Calculated properties

rock-salt InP (space group Fm-3m) / AM05 (remark: doubtful: it includes the strain energy of another functional's geometry) / energy relative to the zinc blende structure: 206.2 meV/atom
ordered MgSe₀.₇₅Te₀.₂₅ (space group Cm) / GGA-PBEsol / shortest distance from Mg to its first shell of neighbours: 2.564 Å / longest distance from Mg to its first shell of neighbours: 2.756 Å
GeSb₂STe₃, 2D slab, in-plane uniaxial ε = -3%, ⊥ shortest lattice translation / GGA-PBEsol / energy relative to the unstrained cell: 5.391 meV/atom / uniaxial stress, positive in tension: -2.654 N/m
Co₂NiSn₂S₂ (space group C2/m), uniaxially strained by -1% along [001] / GGA-PBEsol / lattice constant a: 9.160 Å / lattice constant b: 5.340 Å / lattice constant c: 5.281 Å / density: 7.503 g/cm³ / mean distance to the nearest neighbour: 2.287 Å / shortest distance from S to its first shell of neighbours: 2.140 Å
NiRu (space group P4/mmm) / GGA-PBEsol / energy of formation: 0.17 eV per atom
BC8 Sn / LDA / density of states within about 0.2 eV of the Fermi level: 0.309 states/eV per atom
ordered Mg₀.₈Zn₀.₂O (space group I4/m), ε_biax = +2% in the (001) plane / HSE06@PBE / calculated band gap: 4.96 eV
Sc₂InN₃ (space group C2/m), uniaxially strained by +1.5% along [001] / GGA-PBEsol / volume: 11.8 Å³ per atom
BaCaTi₂O₆ (space group P4/mmm), same cell size and shape as BaSrTi₂O₆ / SCAN / calculated band gap: 2.12 eV
GaIn₅N₆ (space group P3m1) / PET-MAD-S 1.6 (machine-learned potential) / volume: 14.9 Å³ per atom
SrCaTi₂O₆ (space group I-42m) / r2SCAN+D3(BJ) / volume: 11.4 Å³ per atom
YScTa₂Ga₄As₄ (space group C222), uniaxially strained by -1% along [100] / GGA-PBEsol / density of states within about 0.4 eV of the Fermi level: 0.426 states/eV per atom / energy relative to the unstrained cell: 1.207 meV/atom / uniaxial stress, positive in tension: -2.269 GPa
ordered AlP₀.₇₅As₀.₂₅ (space group Cm) / GGA-PBE / lattice constant a: 13.04 Å / lattice constant b: 3.932 Å / lattice constant c: 6.810 Å / density: 2.664 g/cm³ / mean distance to the nearest neighbour: 2.392 Å / β of the conventional cell: 100.0 °
delta-GaSe, +1% [11-20] uniaxial strain, lateral dimensions fixed / r2SCAN+D3(BJ) / hole mass (harmonic mean over directions): 0.305 m_e / energy relative to the unstrained cell: 0.683 meV/atom / uniaxial stress, positive in tension: 1.018 GPa [lab value: GaSe (P63mc): hole mass = 2.16 m_e (film, 1 layer, in the basal plane, room-temperature ARPES)]
Cr₃SnO₈ (space group C2/m), ε_biax = +2.25% in the (001) plane / MACE-MPA-0 (machine-learned potential) / energy relative to the unstrained cell: 7.301 meV/atom / mean in-plane stress, positive in tension: 4.807 GPa
ordered Mg₀.₆Zn₀.₄O (space group R-3m) / rigid-ion Morse (force field) / shear modulus (Hill average): 105.4 GPa / Young's modulus (Hill average): 263.8 GPa / elastic constant C11: 320.4 GPa / elastic constant C12: 107.7 GPa / elastic constant C13: 101.9 GPa / elastic constant C33: 326.4 GPa
YAg2Al3 (space group P6/mmm), on the lattice of YNi2Al3 / GGA-PBEsol / mean distance to the nearest neighbour: 2.540 Å / mean distance from the Ag site to its 6 nearest neighbours: 2.473 Å
MoNbSe₄ (space group P-6m2), ε_biax = +0.8% in the (0001) plane / LDA / density of states within about 0.2 eV of the Fermi level: 0.478 states/eV per atom
ordered CuS₀.₅Se₀.₅ (space group P3m1), ε_biax = -1% in the (0001) plane / LDA / volume: 17.3 Å³ per atom
SbNbSe₄ (space group P-6m2) / rVV10 / calculated band gap: 0.00 eV
HfGeSi₄N₈ (space group Pm) / r²SCAN / calculated smallest direct gap: 3.378 eV
CsAsF₆ (space group R-3), same cell size and shape as RbAsF₆ / LDA / calculated smallest direct gap: 5.776 eV
InTe (space group Fm-3m), +1% biaxial strain in the (001) plane / LDA / volume: 28.4 Å³ per atom [lab value: unstrained InTe (Fm-3m): volume = 29.22 Å³/atom (diffraction)]
ZrO₂ (space group P4₂/nmc), ε_biax = +0.75% in the (110) plane / GGA-PBE / static permittivity: 127.6 [lab value: unstrained ZrO2 (tetragonal, P42/nmc): static permittivity = 26 (ceramic, 298 K, at 100 kHz)]